Simulation summary

[PET-MAD-S 1.6+D3(BJ) (machine-learned potential)] ZnGeN2 (zinc germanium nitride) (space group R-3m), ε_biax = -3.6% in the (0001) plane: softest optical mode frequency at q = 0 (negative if unstable) = 123.1 cm⁻¹, average κL at 300 K = 13.61 W/m-K, phonon thermal conductivity κph in the plane normal to c at 300 K = 16.01 W/m-K, κL along the c axis at 300 K = 8.809 W/m-K, isotropic average of the lattice thermal conductivity tensor at 300 K in the absence of isotopic disorder = 14.16 W/m-K
[DFT (r2SCAN)] body-centered cubic molybdenum, under uniaxial strain of +3% in the [111] direction: cell volume per atom = 16 Å³/atom; vs experimental value: unstrained Mo (Im-3m): volume = 15.58 Å³/atom (diffraction)